AmGe(PO4)2 (No. 12) / HSE06 / calculated minimum direct energy gap: 1.73 eV
MgCrB4 (No. 119) / r²SCAN / average Bader volume per Mg atom: 4.3 Å3 / average Bader volume per Cr atom: 8.8 Å3 / average Bader volume per B atom: 9.1 Å3
GdPa2O6 (No. 71) / r²SCAN / R(450 nm): 15 % / R(550 nm): 13 % / R(633 nm): 12 % / R(650 nm): 11 %
LuNiGa4 (No. 63) / r²SCAN / incompressibility: 103 GPa
K2AgIrBr6 (No. 148) / r2SCAN + SOC / spin-orbit-induced spin splitting in the valence band: 0.00 meV / valence-band spin-splitting coefficient α: 0.00 eV Å / CB spin splitting: 0.00 meV / spin-splitting parameter α of the conduction band: 0.00 eV Å
Rb2CuI2Cl2 (No. 64) / HSE06 / maximum absolute site-projected moment within Cu spheres: 0.55 Bohr magnetons
Ca2AgAu7 (No. 115) / r²SCAN / real part of the dielectric constant at a wavelength of 633 nm: -5.6 / imaginary permittivity ε″ at 633 nm: 9.7
CsRbK4Bi2 (No. 187) / r2SCAN+rVV10 shifted to the HSE06 gap / real part of the refractive index at 589 nm with the electric field perpendicular to c: 2.40 / refractive index along the c axis at 589 nm: 2.96
Sc3Hf2Al3 (No. 71) / r²SCAN / CIELAB lightness L*: 80 / CIELAB a*: -2 / b* coordinate in CIELAB colour space: 1 / chroma (C*_ab): 2
Mn2NbV3(PO4)6 (No. 1) / r2SCAN+U / convex hull distance ΔE_hull: 15 meV atom⁻¹ / ρ_calc: 3.40 g/cm3
La5AlSe4 (No. 87) / r2SCAN+rVV10 / La 5d contribution to N(E_F) in states per eV per La atom: 0.53 / La 4f contribution to N(E_F) in states per eV per La atom: 0.11 / Al 3p contribution to N(E_F) in states per eV per Al atom: 0.44 / Se 4p contribution to N(E_F) in states per eV per Se atom: 0.054
Ti3NbV8 (No. 160) / r²SCAN / DOS at the Fermi level: 1.74 per eV per atom
K2AcPuSe4 (No. 10) / r2SCAN+rVV10 / electric field gradient V_zz at Ac: 11.6 ×10²¹ V/m² / Ac quadrupolar asymmetry parameter η_Q: 0.45
RbYbInSe3 (No. 63) / r2SCAN+rVV10 / average volume per atom: 30.5 Å^3/atom
FrZnCmSe3 (Cmcm) / r2SCAN+rVV10 / average Bader volume per Fr atom: 42.2 Å3 / average Bader volume per Zn atom: 14.5 Å3 / average Bader volume of Cm: 20.1 Å3 / average Bader volume per Se atom: 36.9 Å3
CuScS2 (No. 160) / r²SCAN / r2SCAN band gap before spin-orbit correction: 0.82 eV [experiment: CuScS2 (P3m1): band gap = 2.05 eV (powder, diffuse reflection spectroscopy)]